Calculated properties

Measurements on FeP4 (C2221) find a volume of 14.13 Å³/atom (diffraction). With r2SCAN+rVV10, we obtain for high-pressure orthorhombic FeP4 an atomic volume of 14.0 A^3/atom.

Calculations on CaAs2O6 [P6_3/mcm, hexagonal] with r²SCAN yield an atomic volume of 11.6 A^3/atom.

With r2SCAN+rVV10, we obtain for Ag2CdSnSe3S [Cm, monoclinic] an atomic volume of 26.6 A^3/atom.

Calculations on ScCuGa5 [P4/mmm, tetragonal] with r²SCAN yield an atomic volume of 16.6 A^3/atom.

With r2SCAN+rVV10, we obtain for BiTeS3 [P2_1/m, monoclinic] an atomic volume of 28.0 A^3/atom.

With vdW-DF-cx, we obtain for Si2Te [R-3m, rhombohedral] an atomic volume of 24.4 A^3/atom.

Calculations on ordered CdSe0.25S0.75 [Pmn2_1, orthorhombic] with HSEsol yield an atomic volume of 25.4 A^3/atom.

When MnZn3 (Pm-3m) is measured, the volume is 14.38 Å³/atom (diffraction). With r²SCAN, we obtain for L12 MnZn3 [Pm-3m, cubic] an atomic volume of 13.8 A^3/atom.

Calculations on Mg2NiTa2O8 [C2/m] with r²SCAN yield an atomic volume of 11.3 A^3/atom.

With r²SCAN, we obtain for GaPSe2S2 [P2_1/c, monoclinic] an atomic volume of 26.5 A^3/atom.

Calculations on Zr2NiAl3 [R-3m, rhombohedral] with r²SCAN yield an atomic volume of 16.6 A^3/atom.

With r²SCAN, we obtain for Er2TeO6 [P42/mnm] an atomic volume of 13.3 A^3/atom.